{"formula": "SrCuCd2F8", "sg": "Cmmm", "xc": "PBEsol+DMFT", "maximum long-time d-shell magnetic moment in the paramagnetic phase [μ_B]": 0.968, "max. instantaneous d moment [μ_B]": 0.986}
{"formula": "VCr", "sg": "Imma", "xc": "PET-OMat-S (machine-learned potential)", "atomic volume [A^3/atom]": 12}
{"formula": "CSe2", "sg": "P42/mnm", "case": "at 4.5 GPa", "xc": "SCAN+rVV10", "atomic volume [A^3/atom]": 23}
{"formula": "C₁₈H₁₀Cl₂O₂Se₂", "sg": "P2₁/c, monoclinic", "xc": "r2SCAN+D3(BJ)", "remark": "doubtful", "harmonic mean of the directional hole effective masses [m0]": 1.904}
{"formula": "trirutile CuTa₂O₆", "case": "-4.5% uniaxial strain along [110], other dimensions held", "xc": "GGA-PBEsol", "magnetic moment per atom [μB per atom]": 0.1}
{"formula": "LaAu₄In₂", "sg": "I4/mmm, tetragonal", "xc": "r²SCAN", "atomic volume [A^3/atom]": 21}
{"formula": "Zn₃Ge", "sg": "Pmmn, orthorhombic", "case": "on the lattice of Cu3Ge", "xc": "vdW-DF", "average DOS within approximately ±0.4 eV of the Fermi level [states/eV per atom]": 0.267}
{"formula": "C2H10N2O5", "sg": "P21212", "xc": "vdW-DF2", "remark": "doubtful: it includes the strain energy of another functional's geometry", "formation energy per atom [eV/atom]": -0.8}
{"formula": "C₉H₅N", "sg": "P-1, triclinic", "case": "at 1.5 GPa", "xc": "PET-MAD-S 1.6+D3(BJ) (machine-learned potential)", "lowest zone-center optical phonon frequency (negative if imaginary) [1/cm]": 45.48}
{"formula": "PbO2", "sg": "Pnma", "case": "-1.5% biaxial strain in the (010) plane", "xc": "GGA-PBEsol", "computed bandgap [eV]": 0.0, "measured": "unstrained PbO2 (β, P42/mnm): optical gap = 1.7 eV"}
{"formula": "Hf₆ScGaN", "sg": "F-43m, cubic", "xc": "GGA-PBEsol", "computed bandgap [eV]": 0.0}
{"formula": "Ba₆NiCu", "sg": "P-31c, trigonal", "xc": "PET-OMat-S (machine-learned potential)", "formation energy per atom [eV/atom]": 0.0}
{"formula": "Sc₄BiS₃", "sg": "I4/mmm, tetragonal", "case": "-1% uniaxial strain along [110]", "xc": "PET-OMAD-S (machine-learned potential)", "atomic volume [A^3/atom]": 19}
{"formula": "Al₂SSe₂", "sg": "I4₁md, tetragonal", "case": "-2.4% uniaxial strain along [110]", "xc": "HSE", "computed bandgap [eV]": 3.6}
{"formula": "Na₂TlCl₅", "sg": "I4mm, tetragonal", "xc": "HSE", "computed bandgap [eV]": 3.6}
{"formula": "Ta₂O₅", "sg": "Pbam, orthorhombic", "case": "+1% uniaxial strain along [100]", "xc": "mBJ", "electron effective mass m* [m0]": 0.83}
{"formula": "SiSe2", "sg": "P-3m1", "case": "+2.25% biaxial strain in the (0001) plane", "xc": "HSE06+D3", "strain component in the direction normal to (0001) [%]": -1.025}
{"formula": "Sr₂GaP₂O₈F₂", "sg": "P2₁/c, monoclinic", "case": "+1.5% biaxial strain in the (001) plane, other dimensions held", "xc": "HSE", "strain energy per atom [meV/atom]": 3.308, "mean in-plane stress σ∥ (positive = tensile) [GPa]": 2.612}
{"formula": "moissanite-6H (SiC)", "xc": "GGA-PBEsol", "harmonic mean of the directional hole effective masses [m0]": 0.623, "median energy of optical excitations [eV]": 7.186, "measured": "hole mass = 1 m_e (6H)"}
{"formula": "Sr₂SnO₄", "sg": "P4₂/ncm, tetragonal", "case": "+1.2% biaxial strain in the (001) plane", "xc": "LC-ωPBE", "computed smallest direct gap [eV]": 9.947, "measured": "unstrained Sr2SnO4 (Cmce): optical gap = 4.6 eV (roughly, at an unstated temperature, by optical absorption)"}
{"formula": "MgHg₂S₃", "sg": "Cc, monoclinic", "xc": "r²SCAN", "strong-absorption edge at α = 10 × 10⁴ cm⁻¹ [eV]": 2.470, "reflectivity at 589 nm [%]": 22.39, "real refractive index (589 nm)": 2.758, "imaginary part of the refractive index at 589 nm": 0.302, "real refractive index (193 nm)": 2.385, "imaginary part of the refractive index at 193 nm": 1.248}
{"formula": "NbGe", "sg": "Immm, orthorhombic", "case": "+1.5% uniaxial strain along [100]", "xc": "GGA-PBEsol", "atomic volume [A^3/atom]": 17}
{"formula": "Ba₃Mg₃CdAu₄", "sg": "Cm, monoclinic", "xc": "DFT-LDA", "atomic volume [A^3/atom]": 25}
{"formula": "Cr2OSeBr2", "sg": "Pmmn", "case": "at 1 GPa", "xc": "vdW-DF-cx", "largest atomic spin magnetic moment [μ_B]": 3.225}
{"formula": "Ti2WGa2", "sg": "P4/mbm", "xc": "r²SCAN", "formation energy per atom [eV/atom]": -0.4}
{"formula": "MoAu₄", "sg": "C2/m, monoclinic", "case": "-1% biaxial strain in the (010) plane", "xc": "GGA-PBEsol", "first-shell Mo bond distance (max.) [Å]": 2.872, "strain component in the direction normal to (010) [%]": 1.488}
{"formula": "Si2CN4", "sg": "Aea2", "case": "-1% uniaxial strain along [010]", "xc": "r2SCAN+rVV10", "strain energy per atom [meV/atom]": 1.618, "axial stress under uniaxial loading (tensile positive) [GPa]": -3.931}
{"formula": "Ga₄B₃Sb₇", "sg": "R3, rhombohedral", "xc": "r²SCAN", "computed bandgap [eV]": 0.8}
{"formula": "Zn₄SiGeO₈", "sg": "C2/m, monoclinic", "xc": "GGA-PBEsol", "atomic volume [A^3/atom]": 10}
{"formula": "MgCd₃", "sg": "Pmmn, orthorhombic", "case": "on the lattice of MgAg3", "xc": "LAK", "average DOS within approximately ±0.2 eV of the Fermi level [states/eV per atom]": 0.172}
{"formula": "α-cristobalite GeO₂", "case": "-1% uniaxial strain along [100]", "xc": "HSE", "c [Å]": 7.230, "volumetric mass density [g/cm3]": 3.736, "mean nearest-neighbour (NN) spacing [Å]": 1.736, "minimum first-shell coordination distance d_min of Ge [Å]": 1.735, "first-shell Ge bond distance (max.) [Å]": 1.738, "mean lateral strain ε_lat [%]": 0.127, "measured": "unstrained GeO2 (phase not stated): density = 4.28 g/cm³; unstrained GeO2 (α-cristobalite type, P41212): a = 4.99, c = 7.06 Å"}
{"formula": "Sc₃GeN", "sg": "Pm-3m, cubic", "xc": "WC", "remark": "doubtful: it includes the strain energy of another functional's geometry", "formation energy per atom [eV/atom]": -1.3}